Computed values

SeTeV, 2D sheet by PW91 => net moment 0.32 μB per atom
FeSb (Cmcm), +1% biaxial strain in the (001) plane by RPBE => net moment 0.00 μB per atom
Fe3GaZr2 (P6_3/mmc) by DFT (PBEsol) => net moment 0.58 μB per atom
AlCuMn2 (Pmmm), +2.25% shear strain between [010] and [100] by PBE+rVV10L => net moment 1.35 μB per atom
La2MnO6Ti (Fm-3m) by MS2 => net moment 0.10 μB per atom
Ni2PrSb2 (I4/mmm) by DFT (PBE) (remark: not the ground state) => net moment 0.47 μB per atom
Li6MnNi2O6 (C2/c) by DFT (r2SCAN) => net moment 0.00 μB per atom
AgNiO4Pb (Imma) by PBE+U => net moment 0.14 μB per atom
B20 MnSi (P213), +1.6% uniaxial strain along [111] by AM05 => net moment 0.44 μB per atom [measured: unstrained MnSi (B20, P213): saturation moment per atom 0.2 μB (spontaneous moment per Mn; helimagnetic in zero field)]
Br3CsTi (P6_3/mmc), +2% uniaxial strain along [1-100] by DFT (PBE) => net moment 0.30 μB per atom
RuCoH3 (Cmcm), on the lattice of ZrCoH3 by DFT (PBE) => net moment 0.48 μB per atom
CdCoS2 (R3m) by optB88-vdW => net moment 0.54 μB per atom
Sr3V2O8 (R-3m) by DFT (r2SCAN) => net moment 0.00 μB per atom
Al5CoW2 (P4/mmm) by DFT (PBEsol) => net moment 0.20 μB per atom
L10 FeNi, -1% uniaxial strain along [110] by DFT (r2SCAN) => net moment 1.76 μB per atom [measured: unstrained Fe0.5Ni0.5 (alloy, Fm-3m): saturation moment per atom 1.65 μB (magnetisation)]
Ca2Cr2BO7 (P-421m) by PBE+U => net moment 0.42 μB per atom